[r²SCAN+rVV10] C5RuSe5 (C2/c), under 8 GPa pressure: unit-cell parameter a = 11.61 Å, b-axis length = 7.037 Å, unit-cell edge length c = 10.93 Å, density ρ = 4.619 g/cm³, ⟨dNN⟩ = 1.697 Å, distance from selenium to the closest atom in its first coordination shell = 1.670 Å
[DFT (r2SCAN)] Pt4Ag3Sn (I4/mmm), +1.2% biaxial strain in the (110) plane: unit-cell parameter a = 4.139 Å, unit-cell edge length c = 15.60 Å, density ρ = 15.20 g/cm³, ⟨dNN⟩ = 2.825 Å, distance from silver to the closest atom in its first coordination shell = 2.811 Å, first-shell Ag bond distance (max.) = 2.962 Å
[r²SCAN+D3(BJ)] C3H3IO2 (Cmce), under 1.5 GPa pressure: unit-cell parameter a = 5.898 Å, b-axis length = 5.426 Å, unit-cell edge length c = 27.09 Å, density ρ = 3.033 g/cm³, ⟨dNN⟩ = 1.211 Å, distance from hydrogen to the closest atom in its first coordination shell = 1.013 Å; vs experiment: C3H3IO2 (Cmce): a = 6.484, b = 5.637, c = 27.519 Å (213 K, diffraction, on the paper's own axes)
[DFT (r2SCAN)] Zr4N3 (R3m), -1.6% biaxial strain in the (0001) plane: unit-cell parameter a = 3.185 Å, unit-cell edge length c = 32.41 Å, density ρ = 7.120 g/cm³, ⟨dNN⟩ = 2.260 Å, distance from zirconium to the closest atom in its first coordination shell = 2.232 Å, first-shell Zr bond distance (max.) = 2.332 Å
[DFT (r2SCAN)] Al3Cu2HfNiSc2 (Amm2), biaxial ε∥ = +3.6%, (001) plane: unit-cell parameter a = 3.790 Å, b-axis length = 12.17 Å, unit-cell edge length c = 6.540 Å, density ρ = 5.891 g/cm³, ⟨dNN⟩ = 2.581 Å, distance from nickel to the closest atom in its first coordination shell = 2.482 Å
[DFT-PBEsol] manganese aluminum (Pm-3m), [111] axis strained uniaxially by +0.75%: unit-cell parameter a = 2.919 Å, density ρ = 5.472 g/cm³, ⟨dNN⟩ = 2.522 Å, distance from aluminum to the closest atom in its first coordination shell = 2.522 Å, first-shell Al bond distance (max.) = 2.543 Å, strain averaged over the two transverse directions = -0.168 %; vs experiment: unstrained MnAl (CsCl type, Pm-3m): a = 2.98 Å; unstrained MnAl (τ (L1_0), P4/mmm): density 5.2 g/cm³
[DFT (r2SCAN)] ordered Si0.5Ge0.4Sn0.1 (Imm2): unit-cell parameter a = 3.981 Å, b-axis length = 3.986 Å, unit-cell edge length c = 28.27 Å, density ρ = 4.070 g/cm³, ⟨dNN⟩ = 2.421 Å
[DFT (r2SCAN)] ordered Ta0.5Nb0.5W (Pmmm), biaxial ε∥ = -1.5%, (001) plane: unit-cell parameter a = 3.180 Å, b-axis length = 4.480 Å, unit-cell edge length c = 4.661 Å, density ρ = 16.04 g/cm³, ⟨dNN⟩ = 2.747 Å, distance from tungsten to the closest atom in its first coordination shell = 2.747 Å
[DFT-PBEsol] Co2Fe2Ni (R3m), biaxial ε∥ = -1.2%, (0001) plane: unit-cell parameter a = 2.436 Å, density ρ = 9.106 g/cm³, ⟨dNN⟩ = 2.430 Å, distance from cobalt to the closest atom in its first coordination shell = 2.421 Å, first-shell Co bond distance (max.) = 2.494 Å, strain component in the direction normal to (0001) = 0.534 %
[DFT (r2SCAN)] ordered NiSi0.25Ge0.75 (Pm), biaxial ε∥ = +3%, (010) plane: unit-cell parameter a = 5.447 Å, b-axis length = 3.249 Å, unit-cell edge length c = 5.936 Å, density ρ = 7.598 g/cm³, ⟨dNN⟩ = 2.329 Å, distance from silicon to the closest atom in its first coordination shell = 2.274 Å
[hybrid DFT (HSE06)] α-trizinc diphosphide, biaxial ε∥ = -2%, (001) plane: unit-cell parameter a = 7.927 Å, unit-cell edge length c = 11.62 Å, density ρ = 4.696 g/cm³, ⟨dNN⟩ = 2.351 Å, distance from phosphorus to the closest atom in its first coordination shell = 2.319 Å, first-shell P bond distance (max.) = 2.576 Å; vs experiment: unstrained Zn3P2 (tetragonal, P42/nmc): a = 8.1, c = 11.45 Å, density 4.55 g/cm³ (286 K)
[DFT (r2SCAN)] C2CrMo2N2Ti (P-3m1): unit-cell parameter a = 2.845 Å, unit-cell edge length c = 22.15 Å, density ρ = 7.352 g/cm³, ⟨dNN⟩ = 2.116 Å